Simulation summary

crystal, symmetry, case, theory, remark, result, lab value
WB₂ (tungsten boride), R3̄m, -, r2SCAN-L, -, "near-Fermi-level density of states (DOS, window half-width ≈ 0.2 eV) 0.127 states/eV per atom", -
Ga2Al2N3P, P3m1, -, GGA-PBEsol, -, E_form -0.8 eV atom⁻¹, -
NbCoNiAl, F-43m, +2% uniaxial strain along [111], optB88-vdW, -, magnetization M 0.2 Bohr magnetons per atom, -
Cs₂LiOCl, P4/mmm, -, r2SCAN meta-GGA, -, ρ 3.900 g/cm^3; avg. NN distance rNN 2.676 Å; a 6.079 Å; c 3.736 Å; avg. NN distance at the Cs site (2 neighbors) 3.039 Å, -
Al₂Ga₂TiO₈ (aluminum gallium titanium oxide), C2/m, -, GGA-PBEsol, doubtful, electron band mass 2.00 mₑ, -
gamma-TaNO, -, "biaxial ε∥ = -0.8%, (001) plane", AM05, -, total energy per atom referenced to zero strain 2.644 meV atom⁻¹; average of the two in-plane principal stresses (tension taken as positive) -3.985 GPa, -
SnZr2Se3Te3, Cm, -, rVV10, -, "near-Fermi-level density of states (DOS, window half-width ≈ 0.2 eV) 0.375 states/eV per atom; VRH shear modulus G 13.86 GPa; polycrystalline Young's modulus (Hill) 35.93 GPa; ν (Hill average) 0.296", -
NiSi (nickel silicide), Immm, -, PBEsol+DMFT, -, largest lasting magnetic moment of any d shell in the paramagnetic regime 0.029 Bohr magnetons; largest instantaneous d-shell magnetic moment 0.965 Bohr magnetons; quasi-particle mass in units of the bare band mass 1.117, -
Li₂B (lithium boride), R3̄m, -, HSE06 hybrid DFT, -, "near-Fermi-level density of states (DOS, window half-width ≈ 0.2 eV) 0.227 states/eV per atom", -
NbTi5C3N3, P4mm, -, GGA-PBEsol, -, calculated band gap 0.0 eV, -
Mo4C3, I4/mmm, -, r2SCAN meta-GGA, -, E_form 0.0 eV atom⁻¹, -
H₃BOF₄, P1̄, at 3 GPa, r2SCAN+D3(BJ), -, a 4.167 Å; c 6.030 Å; ρ 2.476 g/cm^3; avg. NN distance rNN 1.215 Å; shortest F nearest-neighbour distance 1.369 Å, "H3BOF4 (P-1): a = 4.758, b = 6.047, c = 6.352 Å (on the paper's own axes)"
Hg₃PClI₂, Pm, -, PET-MAD-S 1.6 (machine-learned potential), -, lowest zone-center optical phonon frequency (negative if imaginary) 22.85 cm⁻¹, -
TiAl₂Si (titanium aluminum silicide), Cmcm, fixed ZrAl₂Si cell, AM05, -, calculated band gap 0.0 eV, -
CoPt₂ intermetallic, Immm, -, r2SCAN meta-GGA, -, E_form -0.1 eV atom⁻¹, -
PdPt₂Te₃Se₃, R3, -, rVV10, -, atomic volume 24 A^3/atom, -